r²SCAN gives Cu3AsSe4 (space group I-42m) a volume of 21.4 Å³/atom.
r²SCAN gives cubic CdSe (space group F4̄3m) a volume of 28.9 Å³/atom. Experimentally, CdSe (P63mc) has a volume of 28.05 Å³/atom (diffraction).
r²SCAN gives RbHgBiBr₃Cl₃ (space group P1) a volume of 36.9 Å³/atom.
PET-OMAD-S+D3(BJ) (machine-learned potential) predicts that RbLiZnSe2 (space group I-4m2) has a volume of 22.0 Å³/atom.
GGA-PBEsol gives Ag₂CdSiS₃Te (space group Cm) a volume of 23.4 Å³/atom.
HISS predicts that PbRuTeO6 (space group P312) has a volume of 14.1 Å³/atom.
AM05 gives TaAs (space group I4₁md) a volume of 17.0 Å³/atom.
PET-OMat-S (machine-learned potential) predicts that FeMn2Pt (space group P4/mmm) has a volume of 12.9 Å³/atom.
GGA-PBEsol gives Mo2Al (space group I4/mcm) a volume of 15.1 Å³/atom.
SCAN gives SnSi2 (space group I41/amd) a volume of 24.4 Å³/atom.
SevenNet-l3i5 (machine-learned potential) gives HfCo₂In (space group Fm3̄m) a volume of 15.2 Å³/atom.
r2SCAN+D3(BJ) predicts that β-oxalic acid (C₂H₂O₄) (at 4 GPa) has a volume of 8.0 Å³/atom. Measurements on C2H2O4 (P21/c) at ambient pressure find a volume of 9.77 Å³/atom (264 K, diffraction).
rigid-ion Morse (force field) gives ordered Si₀.₇₅Ge₀.₂₅O₂ (space group C2) a volume of 14.5 Å³/atom.
HSE gives CoSn (space group Cmcm) a volume of 16.4 Å³/atom.
HISS predicts that CdGaAlSeS₂Te (space group P1) has a volume of 25.8 Å³/atom.
rVV10 predicts that Sn₂NiF₆ (space group P3̄) has a volume of 13.7 Å³/atom.
MS-PBEl predicts that ScAlIn (space group F4̄3m) has a volume of 23.2 Å³/atom.
r2SCAN+rVV10 gives Sc₂MoZn (space group P4/mmm) a volume of 18.2 Å³/atom.
HSE06+D3 predicts that C₂INO (space group P1̄) (at 4 GPa) has a volume of 16.9 Å³/atom.
rVV10 predicts that MgPt₃S₈ (space group R3̄m) has a volume of 19.8 Å³/atom.
PET-OMat-S+D3(BJ) (machine-learned potential) predicts that BeO (space group P42/mnm) (-1.2% biaxial strain in the (001) plane) has a volume of 7.0 Å³/atom. Experiment gives unstrained BeO (P42/mnm) a volume of 6.97 Å³/atom (diffraction).
DFT-LDA predicts that ordered AlSBr₀.₅I₀.₅ (space group Pmm2) has a volume of 23.2 Å³/atom.
r2SCAN+rVV10+SOC predicts that Na₂LiRhCl₆ (space group R3) (-0.8% uniaxial strain along [0001]) has a volume of 22.7 Å³/atom.
HSE predicts that KAuBr₂ (space group R3̄m) has a volume of 46.1 Å³/atom.
rVV10 gives 2H-WSe₂ (space group P6₃/mmc) a volume of 21.5 Å³/atom. Experiment gives it a volume of 20.15 Å³/atom (diffraction).
AM05 gives GaAsS4 (space group I-4) (at 1.5 GPa) a volume of 22.6 Å³/atom.
r²SCAN gives Cs₂ZnCl₃F₂ (space group Amm2) a volume of 27.3 Å³/atom.
PET-MAD-S 1.6 (machine-learned potential) gives Zr₄N₃ (space group I4/mmm) a volume of 13.9 Å³/atom.
rev-vdW-DF2 predicts that SiC (space group P4₂/mnm) has a volume of 10.9 Å³/atom. In experiments on SiC (R3m), the volume is 10.36 Å³/atom (diffraction).
r2SCAN+SOC predicts that La₂PtNiZn₄ (space group Amm2) has a volume of 19.4 Å³/atom.
GGA-PBEsol predicts that Ti₂Cu₅Pd (space group I4/mmm) has a volume of 13.1 Å³/atom.
HSE12s predicts that SrMgZnN₂ (space group I4mm) has a volume of 16.1 Å³/atom.